Computed values

At the r2SCAN meta-GGA level, arsenic-site tin (SnAs) in Al2PAs [R3m, rhombohedral] (14.3% Sn-doped) shows a unit-cell edge length a of 3.952 angstrom, a cell length c of 19.59 angstrom, an avg. dopant–NN distance (4 neighbors) of 2.592 angstrom and a per-atom volume change ΔV/V0 of 2.049 %. At the DFT (PBE) level, silicon-site indium (InSi) (site 2 of 2) in PdNiSi2 [Pmn2_1, orthorhombic] (1-in-16 replacement) shows a unit-cell edge length a of 3.399 angstrom, a b lattice parameter of 5.498 angstrom, a cell length c of 5.994 angstrom, an avg. dopant–NN distance (8 neighbors) of 2.687 angstrom and a per-atom volume change ΔV/V0 of 2.110 %. At the DFT (PBE) level, a substitutional manganese impurity (MnTa) in bcc tantalum metal (12.5% Mn-doped) shows a unit-cell edge length a of 3.260 angstrom, an avg. dopant–NN distance (8 neighbors) of 2.823 angstrom and a per-atom volume change ΔV/V0 of -4.952 %. At the DFT (PBEsol) level, Sn substituting for Al in Fe3Al [Fm-3m] (12.5% Sn) shows a unit-cell edge length a of 5.715 angstrom, an avg. dopant–NN distance (8 neighbors) of 2.540 angstrom and a per-atom volume change ΔV/V0 of 1.513 %. At the DFT (PBE) level, In3AlP2As2 [R3m, rhombohedral] shows a unit-cell edge length a of 4.212 angstrom and a cell length c of 41.26 angstrom. According to DFT (PBEsol), IrCu [R-3m, rhombohedral] has a unit-cell edge length a of 2.662 angstrom and a cell length c of 12.65 angstrom. At the r2SCAN meta-GGA level, tungsten-site tin (SnW) (next to 3 Ge and 7 Si) in W2Mo2Ge3Si5 [Amm2, orthorhombic] (16.7% Sn-doped) shows a unit-cell edge length a of 9.285 angstrom, a b lattice parameter of 4.659 angstrom, a cell length c of 7.999 angstrom, an avg. dopant–NN distance (10 neighbors) of 2.776 angstrom and a per-atom volume change ΔV/V0 of 2.770 %. At the PBE+D3(BJ) level, tin-site titanium (TiSn) in HfSnPtSe6 [P3m1, trigonal] (1-in-4 replacement) shows a unit-cell edge length a of 3.759 angstrom, a cell length c of 16.85 angstrom, an avg. dopant–NN distance (6 neighbors) of 2.581 angstrom and a per-atom volume change ΔV/V0 of -1.514 %. According to DFT-LDA, tantalum-site molybdenum (MoTa) in TiTaNbC3 [P3m1, trigonal] (1-in-4 replacement) has a unit-cell edge length a of 3.088 angstrom, a cell length c of 7.538 angstrom, an avg. dopant–NN distance (6 neighbors) of 2.182 angstrom and a per-atom volume change ΔV/V0 of -0.686 %. According to r2SCAN meta-GGA, an ultrathin sheet of tungsten diselenide (WSe2) has a unit-cell edge length a of 3.314 angstrom and a vertical height h between the lowest and highest atoms of 3.322 angstrom. At the DFT (PBEsol) level, oxygen-site phosphorus (PO) (site 2 of 6) in TaNbO5 [P2/m, monoclinic] (1-in-20 replacement) shows a unit-cell edge length a of 5.699 angstrom, a b lattice parameter of 3.625 angstrom, a cell length c of 12.10 angstrom, an avg. dopant–NN distance (2 neighbors) of 2.478 angstrom and a per-atom volume change ΔV/V0 of 2.678 %. According to DFT (PBE), titanium-site vanadium in Ti2HfCN2 [I4/mmm, tetragonal] (1-in-10 replacement) has a unit-cell edge length a of 3.131 angstrom, a cell length c of 13.02 angstrom, an avg. dopant–NN distance (6 neighbors) of 2.193 angstrom and a per-atom volume change ΔV/V0 of -0.298 %. At the DFT (PBE) level, titanium-site bismuth (BiTi) in TiSiC2 [P6_3mc, hexagonal] (25% Bi-doped) shows a unit-cell edge length a of 3.241 angstrom, a cell length c of 11.42 angstrom, an avg. dopant–NN distance (4 neighbors) of 2.475 angstrom and a per-atom volume change ΔV/V0 of 9.706 %. According to r2SCAN meta-GGA, silicon-site magnesium (MgSi) (site 3 of 5) in Sn3Si5 [P3m1, trigonal] (1-in-20 replacement) has a unit-cell edge length a of 4.122 angstrom, a cell length c of 13.91 angstrom, an avg. dopant–NN distance (4 neighbors) of 2.681 angstrom and a per-atom volume change ΔV/V0 of 1.124 %. According to DFT (PBEsol), V2CO [R-3m, rhombohedral] has a unit-cell edge length a of 2.925 angstrom, a cell length c of 14.59 angstrom, a density ρ of 5.985 g/cm³, an average nearest-neighbour interatomic distance of 2.033 angstrom and a shortest interatomic contact of 1.980 angstrom. According to r2SCAN meta-GGA, oxygen-site chlorine (ClO) (next to 1 Al and 2 Ta) in alumotantite (aluminium tantalate) (3.12% Cl-doped) has a unit-cell edge length a of 4.518 angstrom, a b lattice parameter of 11.31 angstrom, a cell length c of 4.808 angstrom, an avg. dopant–NN distance (3 neighbors) of 2.342 angstrom and a per-atom volume change ΔV/V0 of 2.091 %. At the DFT (PBEsol) level, Pd substituting for Pt (next to 3 Co, 3 Ir and 6 Pt) in IrCo2Pt3 [P-3m1] (16.7% Pd) shows a unit-cell edge length a of 2.689 angstrom, a cell length c of 12.96 angstrom, an avg. dopant–NN distance (12 neighbors) of 2.676 angstrom and a per-atom volume change ΔV/V0 of -0.365 %. At the DFT (PBEsol) level, selenium-site phosphorus (P_Se) in Tl3VSe4 [I-43m, cubic] (1-in-16 replacement) shows a unit-cell edge length a of 7.621 angstrom, a mean distance between the dopant and the closest atom of 2.250 angstrom and a per-atom volume change ΔV/V0 of -1.468 %. According to DFT-LDA, lanthanum yttrium oxide (LaYO3) [C2/m, monoclinic] has a unit-cell edge length a of 13.23 angstrom, a b lattice parameter of 3.729 angstrom, a cell length c of 6.555 angstrom, a density ρ of 6.491 g/cm³, an average nearest-neighbour interatomic distance of 2.260 angstrom and a β angle of the conventional unit cell of 119.3 degrees. According to DFT (PBEsol), Mg2SiGeO6 [Cm, monoclinic] has a unit-cell edge length a of 12.63 angstrom, a b lattice parameter of 2.966 angstrom and a cell length c of 5.697 angstrom. According to DFT (PBE), Sn substituting for Ga in InGaPSb [P3m1] (under +2% of biaxial strain in the (0001) plane (on the ordered crystal's own axes), 1 in 9) has a unit-cell edge length a of 4.359 angstrom, a cell length c of 7.116 angstrom, an avg. dopant–NN distance (4 neighbors) of 2.798 angstrom and a per-atom volume change ΔV/V0 of 0.167 %. At the rev-vdW-DF2 level, PdSe2 [Pa-3] shows a unit-cell edge length a of 6.226 angstrom. According to DFT (PBEsol), K substituting for Ba in Ba2LaCu3O6 [P4/mmm] (1 in 4) has a unit-cell edge length a of 3.882 angstrom, a cell length c of 11.85 angstrom, an avg. dopant–NN distance (8 neighbors) of 2.840 angstrom and a per-atom volume change ΔV/V0 of -1.452 %. At the PBE+D3(BJ) level, NbWS2Se2 [P3m1, trigonal] shows a unit-cell edge length a of 3.286 angstrom and a cell length c of 12.34 angstrom. At the DFT-LDA level, a (010)-oriented slab of TiGeSi (~8 Å thick, indexed on the ordered crystal's axes) shows a unit-cell edge length a of 4.844 angstrom, a b lattice parameter of 4.918 angstrom, an average nearest-neighbour interatomic distance of 2.520 angstrom and a vertical height h between the lowest and highest atoms of 7.289 angstrom. At the PBE+D3(BJ) level, W2SeTe3 [Pm] shows a unit-cell edge length a of 6.249 angstrom, a b lattice parameter of 3.407 angstrom and a cell length c of 13.46 angstrom. According to DFT (PBEsol), a (001) film of VNi2 (about 8 Å thick) has a unit-cell edge length a of 2.497 angstrom, a b lattice parameter of 3.518 angstrom, an average nearest-neighbour interatomic distance of 2.458 angstrom and a vertical height h between the lowest and highest atoms of 6.155 angstrom. At the DFT (PBE) level, GaAlP2 [P3m1, trigonal] shows a unit-cell edge length a of 3.884 angstrom and a cell length c of 6.389 angstrom. At the DFT (PBEsol) level, germanium-site arsenic (AsGe) in Sr2Ni2SiGe [Pmm2, orthorhombic] (1-in-4 replacement) shows a unit-cell edge length a of 4.004 angstrom, a b lattice parameter of 4.601 angstrom, a cell length c of 6.907 angstrom, an avg. dopant–NN distance (3 neighbors) of 2.355 angstrom and a per-atom volume change ΔV/V0 of -0.449 %. Experimentally, K2GeF6 (P-3m1) has a = 5.62, c = 4.65 Å (Debye-Scherrer X-ray powder diffraction) and a density of 3.32 g/cm³. According to DFT (PBEsol), trigonal potassium fluorogermanate has a unit-cell edge length a of 5.629 angstrom, a cell length c of 4.645 angstrom, a density ρ of 3.450 g/cm³, an average nearest-neighbour interatomic distance of 2.046 angstrom and an average distance from K to its 12 nearest neighbors of 2.872 angstrom. Measurements on CrSb (P63/mmc) find a = 4.12, c = 5.44 Å (hexagonal NiAs-type, single crystal, X-ray diffraction) and a density of 7.11 g/cm³ (hexagonal, 298 K). At the DFT-LDA level, NiAs-type chromium antimonide shows a unit-cell edge length a of 3.896 angstrom, a cell length c of 5.616 angstrom, a density ρ of 7.816 g/cm³, an average nearest-neighbour interatomic distance of 2.652 angstrom and a shortest interatomic contact of 2.652 angstrom. According to DFT (PBE), HfTi2TaSi8 [Pm, monoclinic] has a unit-cell edge length a of 7.163 angstrom, a b lattice parameter of 3.604 angstrom and a cell length c of 7.209 angstrom.